First-principles data

| compound | space group | functional | atomic volume [Å³/atom] | expt. |
|---|---|---|---|---|
| W | Im-3m | EAM (force field) | 15 | volume = 15.85 Å³/atom (298 K, diffraction) |